Simulation summary

InGaSeTe in R3m, neutral In vacancy, under +1% of biaxial strain in the (0001) plane (on the ordered crystal's own axes), 28-atom cell, from the pure elements by PBE+D3(BJ) => formation energy 2.03 eV
CdHgZn2Se2Te2 in Pmm2 by PBE => calculated energy gap 0.26 eV
Ti2HfCN2 (110) surface in I4/mmm, tetragonal, d_slab = 8.8 Å by RPBE => WF 2.64 eV
palladium(II) selenide (PdSe) in P6_3/mmc, hexagonal, (10-10)-oriented surface, d_slab = 13.3 Å by PW91 => electronic density of states near the Fermi level (within about 0.2 eV) 0.519 states/eV per atom
Heusler FeCo2In in Fm-3m, (110) surface, 6.2 Å film by PBEsol => electronic density of states near the Fermi level (within about 0.2 eV) 0.971 states/eV per atom, spin polarisation of the electronic states near the Fermi level -58.25 %, largest single-site spin moment (m_max) 2.783 μB
In3Ga2As5 in I-4m2, (100) surface, 6.4 Å film by LAK => valence band maximum below the vacuum level 5.12 eV
BN in P-6m2, sheet, 4 layers by rev-vdW-DF2 (remark: doubtful) => electron affinity 1.72 eV; vs expt.: BN (cubic, F-43m): electron affinity = -0.3 eV
LaIr2As2 in P4/nmm, (100) surface, 4.3 Å film by PBE => surface energy per unit area 0.93 J/m²
KTlI2 (110) surface in P4/mmm, tetragonal, d_slab = 9.2 Å by PBE => average distance from each atom to its closest neighbor 3.650 Å, slab thickness between the outermost nuclei 6.082 Å, minimum atomic pair distance r_min 3.510 Å
In3Al2GaN6 in Cm, monoclinic by PBE => m_e* 0.13 m₀
Co3AlFe2 in P-3m1 by PBE => directionally averaged resistivity–mean free path product 13.15 10⁻¹⁶ Ω m², basal-plane ρλ 12.09 10⁻¹⁶ Ω m², ρλ along the c-axis 15.99 10⁻¹⁶ Ω m², enthalpy of mixing ΔH_mix from the Pm-3m end members CoAl and CoFe -13.22 meV per atom
WMoSe4 in Pmma, orthorhombic, ultrathin sheet, 1-layer slab by HSE06@PBE => calculated smallest direct gap 1.903 eV; vs expt.: bulk WMoSe4 (alloy, P63/mmc): smallest direct gap = 1.6 eV (80 K, reflectance)
β-molybdenum digermanide (101) surface in I4/mmm, tetragonal, d_slab = 12.4 Å by PBE => WF 4.80 eV
scandium tantalate (ScTaO4) in P-1, triclinic, (010)-oriented surface, d_slab = 10.2 Å by r2SCAN => average distance from each atom to its closest neighbor 1.966 Å, slab thickness between the outermost nuclei 9.197 Å, minimum atomic pair distance r_min 1.894 Å
In4Se3S in Cm, monoclinic, ultrathin sheet, 1-layer slab by PBE+D3(BJ) => average distance from each atom to its closest neighbor 2.616 Å, out-of-plane distance between the outermost atoms 5.435 Å, length of lattice vector a 3.989 Å, cell parameter along the b axis 6.902 Å
Ge2BiSb3Te8 in Cm by r2SCAN+rVV10 (remark: doubtful: it includes the strain energy of another functional's geometry) => formation enthalpy -0.12 eV atom⁻¹